Zr2Rh2Ag (P4/mbm), Ti substituting for Zr, 1 in 12
functional: DFT (r2SCAN)
lattice parameter along the a axis: 7.516 Å
c: 3.178 Å
average of the 6 shortest interatomic distances from the doping site: 2.645 Å
relative change in volume per atom: -1.093 %

Ag5Pt7 (No. 10), Zn_Ag (next to 5 Ag and 7 Pt), 1 of 10 replaced
functional: DFT (r2SCAN)
lattice parameter along the a axis: 6.293 Å
b-axis length: 3.970 Å
c: 7.996 Å
average of the 12 shortest interatomic distances from the doping site: 2.796 Å
relative change in volume per atom: -0.842 %

Zn4Pd2Y (No. 136)
functional: DFT (r2SCAN)
lattice parameter along the a axis: 7.356 Å
c: 4.289 Å
density ρ: 8.060 g/cc
nearest-neighbor distance averaged over all atoms: 2.606 Å
minimum nearest-neighbour distance: 2.555 Å

indium monosulfide (No. 58), Zn_S, 1 of 16 replaced
functional: DFT (r2SCAN)
lattice parameter along the a axis: 3.948 Å
b-axis length: 11.61 Å
c: 3.943 Å
average of the 3 shortest interatomic distances from the doping site: 2.749 Å
relative change in volume per atom: -9.002 %

Ru2YbGe2 (No. 139)
functional: DFT (r2SCAN)
lattice parameter along the a axis: 4.232 Å
c: 9.885 Å
density ρ: 9.762 g/cc
nearest-neighbor distance averaged over all atoms: 2.586 Å
minimum nearest-neighbour distance: 2.420 Å
lab value: a = 4.203, c = 9.763 Å (CeAl2Ga2 type)

ordered Ga0.4Al0.6N (No. 160), Si_Al (site 1 of 3), 1 of 21 replaced
functional: DFT (r2SCAN)
lattice parameter along the a axis: 3.125 Å
c: 38.26 Å
average of the 4 shortest interatomic distances from the doping site: 1.785 Å
relative change in volume per atom: -0.200 %

rhombohedral LaAlO3 (R-3c), Ta substituting for Al, 1 in 8
functional: DFT (r2SCAN)
lattice parameter along the a axis: 5.454 Å
c: 13.12 Å
average of the 6 shortest interatomic distances from the doping site: 2.049 Å
relative change in volume per atom: 3.311 %

Al4CuNi2 (No. 160)
functional: DFT (r2SCAN)
lattice parameter along the a axis: 2.748 Å
c: 42.52 Å

BiCuBaSe3 (No. 2), Co_Cu, 1 of 6 replaced
functional: DFT (r2SCAN)
lattice parameter along the a axis: 4.213 Å
b-axis length: 9.027 Å
c: 9.227 Å
average of the 6 shortest interatomic distances from the doping site: 2.617 Å
relative change in volume per atom: 0.140 %

stannite-type CZGSe, Pt_Cu, 1 of 8 replaced
functional: DFT (r2SCAN)
lattice parameter along the a axis: 5.577 Å
c: 11.31 Å
average of the 4 shortest interatomic distances from the doping site: 2.455 Å
relative change in volume per atom: 0.993 %

cuprite copper(I) oxide
functional: DFT (r2SCAN)
lattice parameter along the a axis: 4.246 Å
density ρ: 6.208 g/cc
nearest-neighbor distance averaged over all atoms: 1.839 Å
minimum nearest-neighbour distance: 1.839 Å
lab value: a = 4.27 Å (cubic, 300 K), density 6 g/cm³ (293 to 298 K)

CoRh2IrO8 (No. 65)
functional: DFT-PBEsol
lattice parameter along the a axis: 6.250 Å
b-axis length: 6.256 Å
c: 6.062 Å

Ni2La3N3P2 (No. 139)
functional: DFT (r2SCAN)
lattice parameter along the a axis: 3.804 Å
c: 21.40 Å

tetragonal copper cadmium germanium selenide, Na_Ge, 1 of 4 replaced
functional: DFT (r2SCAN)
lattice parameter along the a axis: 5.766 Å
c: 11.31 Å
average of the 4 shortest interatomic distances from the doping site: 2.683 Å
relative change in volume per atom: 1.752 %

wurtzite MgSe (P63mc), Ag substituting for Mg, 1 in 24
functional: hybrid DFT (HSE06)
lattice parameter along the a axis: 4.249 Å
c: 6.756 Å
average of the 4 shortest interatomic distances from the doping site: 2.632 Å
relative change in volume per atom: 0.105 %

Eu2Sn2O7 (Fd-3m), N substituting for O (next to 4 Eu), 1 in 28
functional: DFT-PBEsol
lattice parameter along the a axis: 10.49 Å
average of the 4 shortest interatomic distances from the doping site: 2.271 Å
relative change in volume per atom: 0.004 %

SnTiScN (No. 164), O_N (next to 6 Ti), 1 of 8 replaced
functional: DFT (r2SCAN)
lattice parameter along the a axis: 3.236 Å
c: 13.85 Å
average of the 6 shortest interatomic distances from the doping site: 2.152 Å
relative change in volume per atom: 0.229 %

Pd3Au3Ga2 (P-62m), Zn substituting for Pd, 1 in 9
functional: DFT (r2SCAN)
lattice parameter along the a axis: 6.996 Å
c: 2.983 Å
average of the 12 shortest interatomic distances from the doping site: 2.815 Å
relative change in volume per atom: 0.167 %

KNaOsCl6 (P312), Pb substituting for Na, 1 in 6
functional: DFT (r2SCAN)
lattice parameter along the a axis: 6.803 Å
c: 6.554 Å
average of the 6 shortest interatomic distances from the doping site: 2.870 Å
relative change in volume per atom: 1.002 %

ordered ZnS0.2Se0.4Te0.4 (No. 8)
functional: hybrid DFT (HSE06)
lattice parameter along the a axis: 13.64 Å
b-axis length: 4.127 Å
c: 10.09 Å
density ρ: 5.197 g/cc
nearest-neighbor distance averaged over all atoms: 2.462 Å
interaxial angle β in the conventional cell: 119.7 deg

ordered LaSe0.5S0.5 (No. 123), P_S, 1 of 8 replaced
functional: DFT (r2SCAN)
lattice parameter along the a axis: 4.253 Å
c: 6.015 Å
average of the 6 shortest interatomic distances from the doping site: 2.977 Å
relative change in volume per atom: 0.566 %

Li2CsH3O3 (No. 11)
functional: DFT (r2SCAN)
lattice parameter along the a axis: 6.309 Å
b-axis length: 5.294 Å
c: 6.353 Å
lab value: a = 6.519, b = 5.271, c = 6.401 Å (on the paper's own axes)

GaInNAs (No. 26)
functional: DFT (r2SCAN)
lattice parameter along the a axis: 3.815 Å
b-axis length: 6.543 Å
c: 5.985 Å

SrCa2Zn2 (P4/mbm), Cd substituting for Ca, 6.25% Cd
functional: DFT (r2SCAN)
lattice parameter along the a axis: 8.107 Å
c: 4.587 Å
average of the 11 shortest interatomic distances from the doping site: 3.476 Å
relative change in volume per atom: -1.317 %

ordered Mg0.2Cd0.4Hg0.4Te (No. 8), Au_Hg (site 1 of 2), 1 of 6 replaced
functional: DFT (r2SCAN)
lattice parameter along the a axis: 15.29 Å
b-axis length: 4.604 Å
c: 11.29 Å
average of the 4 shortest interatomic distances from the doping site: 2.733 Å
relative change in volume per atom: -1.189 %

Nb4BaO6 (No. 123), Ca_Ba, 1 of 4 replaced
functional: DFT (r2SCAN)
lattice parameter along the a axis: 4.187 Å
c: 8.181 Å
average of the 12 shortest interatomic distances from the doping site: 2.903 Å
relative change in volume per atom: -0.690 %

Al4Co2Rh (No. 166)
functional: DFT (r2SCAN)
lattice parameter along the a axis: 4.070 Å
c: 19.46 Å

Ga12ZrSc3 (No. 123), Nb_Sc (site 2 of 2), 1 of 6 replaced
functional: DFT (r2SCAN)
lattice parameter along the a axis: 4.060 Å
c: 16.29 Å
average of the 12 shortest interatomic distances from the doping site: 2.855 Å
relative change in volume per atom: -0.834 %

Cs3ZnH5 (I4/mcm), B at the Zn position, 1-in-4 replacement
functional: DFT (r2SCAN)
lattice parameter along the a axis: 8.237 Å
c: 12.21 Å
average of the 4 shortest interatomic distances from the doping site: 1.237 Å
relative change in volume per atom: -0.269 %

stannite SnHgCu2Se4 (No. 121)
functional: DFT (r2SCAN)
lattice parameter along the a axis: 5.868 Å
c: 11.48 Å
density ρ: 6.402 g/cc
nearest-neighbor distance averaged over all atoms: 2.474 Å
average nearest-neighbor distance around Se (CN = 4): 2.528 Å
lab value: a = 5.829 Å (powder X-ray diffraction), density 6.47 g/cm³ (tetragonal, experimental density)

CrTiN2 (No. 164), Sn_Cr (site 1 of 2), 1 of 12 replaced
functional: DFT (r2SCAN)
remark: not the ground state
lattice parameter along the a axis: 2.996 Å
c: 14.54 Å
average of the 6 shortest interatomic distances from the doping site: 2.147 Å
relative change in volume per atom: 1.584 %

ordered Hf0.75Zr0.25N (No. 160)
functional: DFT (r2SCAN)
lattice parameter along the a axis: 3.466 Å
c: 33.98 Å